Calculated properties

crystal & symmetry & system & theory & remark & result & experimental value \\
\hline
trigonal Bi₂Pt & P31m & neutral vacant Bi site (site 3 of 3), 27 atoms/cell & PBE & - & near-Fermi-level density of states (DOS, window half-width ≈ 0.4 eV) 0.465 states/eV per atom & - \\
In3AsSb2 & P3m1 & (11-20) surface, 6.8 Å film & PBE & - & valence band maximum below the vacuum level 4.57 eV & - \\
SnTi₂Pb₃O₉ & Cmm2 & neutral Sn on the Pb site (site 2 of 2), 30-atom supercell, elemental reference states & r2SCAN & doubtful: it includes the strain energy of another functional's geometry & defect formation energy 0.39 eV & - \\
MoWC(001) slab & P2₁/c & slab thickness = 9.1 Å & PBEsol & - & vacuum work function 4.35 eV & - \\
InSb(110) slab & - & slab thickness = 11.5 Å & HSE06 & - & electron affinity (EA) 3.71 eV & electron affinity 4.59 eV (single crystal, (110) face, photoelectric threshold minus gap) \\
Cu₂O(111) slab & Pn-3m & slab thickness = 9.8 Å & HSE06 & - & calculated bandgap energy 1.93 eV & bulk Cu2O (Pn-3m): band gap 2.2 eV (0 K) \\
Ni₃CoZr₂Si₄ & C222 & - & r2SCAN & - & calculated density 6.492 g cm⁻³; avg. NN distance rNN 2.376 Å; a 5.306 Å; unit-cell parameter b 9.619 Å; cell length c 5.311 Å; mean Zr–neighbor distance (16 nearest neighbors) 2.975 Å & - \\
CuPt-ordered Ga₂AsSb(11-20) slab & R3m & slab thickness = 6.2 Å & PBEsol & - & avg. NN distance rNN 2.497 Å; film thickness measured between the outermost atomic centers 4.870 Å; minimum interatomic distance 2.428 Å & - \\
ZnPS₃ & C2/m & - & rev-vdW-DF2 & - & a 5.966 Å; unit-cell parameter b 10.33 Å; cell length c 6.721 Å & a = 5.958, b = 10.325, c = 6.765 Å (monoclinic layered, single crystal, single-crystal XRD, on the paper's own axes) \\
chalcopyrite AlAgSe₂(110) slab & I-42d & slab thickness = 4.3 Å & PBE & - & surface energy 0.26 J/m^2 & - \\
AlGaO₃ & Cm & Ti atom occupying a Ga lattice site (4-fold site), 1 of 6 replaced & PBE & - & net magnetic moment of the simulation cell (spin only) 0.959 Bohr magnetons; maximum local spin moment 0.963 Bohr magnetons & - \\
CoCuAl2 & Pmc21 & - & SevenNet-0 (machine-learned potential) & - & cell volume per atom 12.7 Å³ per atom & - \\
Te(001) slab & Pm-3m & slab thickness = 9.6 Å & LDA & - & vacuum work function 4.71 eV & Te (P3121): work function 5 eV (photoelectric) \\
ZrSn3S8 & R-3m & - & PBEsol & - & a 7.327 Å; cell length c 17.91 Å & - \\
Bi₂Te₃ & R-3m & - & PBE+D3(BJ) & - & cell volume per atom 33.4 Å³ per atom & volume 33.95 Å³/atom (diffraction) \\
YCuOS(11-20) slab & R3m & slab thickness = 7.6 Å & WC & - & electron affinity (EA) 2.41 eV & - \\